{"compound": "monoclinic ZnBiS2Cl", "space_group": "No. 12", "method": "DFT (r2SCAN)", "remark": "without LO-TO splitting", "highest zone-center phonon [cm⁻¹]": 327}
{"compound": "L10 CoPt", "space_group": "P4/mmm", "method": "DFT-PBEsol", "remark": "without LO-TO splitting", "highest zone-center phonon [cm⁻¹]": 225}
{"compound": "orthorhombic hafnium tungsten boride (HfWB2)", "space_group": "No. 38", "method": "DFT-PBEsol", "remark": "without LO-TO splitting", "highest zone-center phonon [cm⁻¹]": 633}
{"compound": "tetragonal intermetallic Sc3PdAg2", "space_group": "No. 123", "method": "PET-OMat-S (machine-learned potential)", "remark": "without LO-TO splitting", "highest zone-center phonon [cm⁻¹]": 218}
{"compound": "cubic ordered NiSn1.25Ge0.75", "space_group": "No. 215", "system": "+0.8% strain applied along the [001] axis", "method": "PET-OMat-S (machine-learned potential)", "remark": "without LO-TO splitting", "highest zone-center phonon [cm⁻¹]": 202}
{"compound": "hexagonal perovskite Ba5Ta4O15", "system": "+3% (0001) biaxial strain", "method": "DFT-PBEsol", "remark": "without LO-TO splitting", "highest zone-center phonon [cm⁻¹]": 825}
{"compound": "trigonal rubidium tellurite", "space_group": "No. 150", "system": "+1.5% (0001) biaxial strain", "method": "HISS", "remark": "without LO-TO splitting", "highest zone-center phonon [cm⁻¹]": 821}
{"compound": "tetragonal intermetallic Cr3MnGa2", "space_group": "No. 99", "method": "MACE-MPA-0 (machine-learned potential)", "remark": "without LO-TO splitting", "highest zone-center phonon [cm⁻¹]": 279}
{"compound": "orthorhombic lead cadmium telluride (Pb3CdTe4)", "space_group": "No. 47", "system": "-1% (001) biaxial strain", "method": "PET-OMAD-S (machine-learned potential)", "remark": "without LO-TO splitting", "highest zone-center phonon [cm⁻¹]": 115}
{"compound": "tetragonal intermetallic VPd2Zn", "space_group": "No. 123", "method": "DFT (LDA)", "remark": "without LO-TO splitting", "highest zone-center phonon [cm⁻¹]": 285}
{"compound": "Ga4P2AsSb", "space_group": "P3m1", "system": "-2% uniaxial strain along [1-100]", "method": "DFT-PBEsol", "remark": "without LO-TO splitting", "highest zone-center phonon [cm⁻¹]": 362}
{"compound": "LaZnSi", "space_group": "P-6m2", "method": "DFT (LDA)", "remark": "without LO-TO splitting", "highest zone-center phonon [cm⁻¹]": 333}
{"compound": "orthorhombic Cu2SiS2Te", "space_group": "No. 44", "system": "at 4 GPa", "method": "DFT (r2SCAN)", "remark": "without LO-TO splitting", "highest zone-center phonon [cm⁻¹]": 544}
{"compound": "orthorhombic intermetallic Ta2Al3Pb", "space_group": "No. 69", "method": "DFT-PBEsol", "remark": "without LO-TO splitting", "highest zone-center phonon [cm⁻¹]": 360}
{"compound": "cubic intermetallic Y2CuGa", "space_group": "No. 225", "method": "WC", "remark": "without LO-TO splitting", "highest zone-center phonon [cm⁻¹]": 163}
{"compound": "stannite BeCu2SnSe4", "method": "DFT (r2SCAN)", "remark": "without LO-TO splitting", "highest zone-center phonon [cm⁻¹]": 493}
{"compound": "KLaSe2", "space_group": "P-3m1", "method": "PET-OMAD-S (machine-learned potential)", "remark": "without LO-TO splitting", "highest zone-center phonon [cm⁻¹]": 157}
{"compound": "orthorhombic indium aluminum arsenide (InAl5As6)", "space_group": "No. 21", "method": "DFT (r2SCAN)", "remark": "without LO-TO splitting", "highest zone-center phonon [cm⁻¹]": 386}
{"compound": "CsBiS2", "space_group": "R3m", "method": "PET-OMat-S+D3(BJ) (machine-learned potential)", "remark": "without LO-TO splitting", "highest zone-center phonon [cm⁻¹]": 254}
{"compound": "cubic intermetallic Ni7Hg", "space_group": "No. 225", "method": "hybrid DFT (HSE06)", "remark": "without LO-TO splitting", "highest zone-center phonon [cm⁻¹]": 283}
{"compound": "trigonal MgCd5Se2Te4", "space_group": "No. 156", "method": "PET-OMat-S (machine-learned potential)", "remark": "without LO-TO splitting", "highest zone-center phonon [cm⁻¹]": 259}
{"compound": "monoclinic Cd3In2GaP3Se3", "space_group": "No. 8", "system": "+1.6% biaxial strain in (010), no Poisson relaxation", "method": "DFT-PBEsol", "remark": "without LO-TO splitting", "highest zone-center phonon [cm⁻¹]": 329}
{"compound": "In3Ga5P8", "space_group": "P3m1", "method": "DFT-PBEsol", "remark": "without LO-TO splitting", "highest zone-center phonon [cm⁻¹]": 378}
{"compound": "kesterite-type CZTS", "system": "+1% strain applied along the [001] axis", "method": "DFT-PBEsol", "remark": "without LO-TO splitting", "highest zone-center phonon [cm⁻¹]": 338, "measured": "unstrained Cu2ZnSnS4 (I-4): highest zone-centre phonon = 352 cm⁻¹ (single crystal, polarised Raman scattering)"}
{"compound": "AgSbTe2", "space_group": "Pnma", "method": "DFT (r2SCAN)", "remark": "without LO-TO splitting", "highest zone-center phonon [cm⁻¹]": 174}
{"compound": "tetragonal platinum gallium phosphide (Pt5GaP)", "space_group": "No. 123", "system": "-3% strain applied along the [110] axis", "method": "DFT (r2SCAN)", "remark": "without LO-TO splitting", "highest zone-center phonon [cm⁻¹]": 363}
{"compound": "Ca2AuGa3", "space_group": "Cm", "system": "-2.4% uniaxial strain along [001], other dimensions held", "method": "DFT-PBEsol", "remark": "without LO-TO splitting", "highest zone-center phonon [cm⁻¹]": 226}
{"compound": "SnGe5C2", "space_group": "Cmm2", "system": "at 8 GPa", "method": "DFT-PBEsol", "remark": "without LO-TO splitting", "highest zone-center phonon [cm⁻¹]": 667}
{"compound": "monoclinic Hg2Pb2AsP2Sb", "space_group": "No. 5", "method": "DFT (r2SCAN)", "remark": "without LO-TO splitting", "highest zone-center phonon [cm⁻¹]": 275}
{"compound": "tetragonal intermetallic IrNiCu", "space_group": "No. 107", "method": "HISS", "remark": "without LO-TO splitting", "highest zone-center phonon [cm⁻¹]": 269}
{"compound": "orthorhombic ordered Si0.5Ge0.125Sn0.375", "space_group": "No. 25", "method": "DFT (r2SCAN)", "remark": "without LO-TO splitting", "highest zone-center phonon [cm⁻¹]": 429}
{"compound": "tetragonal ordered NiAl0.5Ga0.5", "space_group": "No. 123", "system": "constrained to the Pd2AlGa lattice", "method": "DFT-PBEsol", "remark": "without LO-TO splitting", "highest zone-center phonon [cm⁻¹]": 207}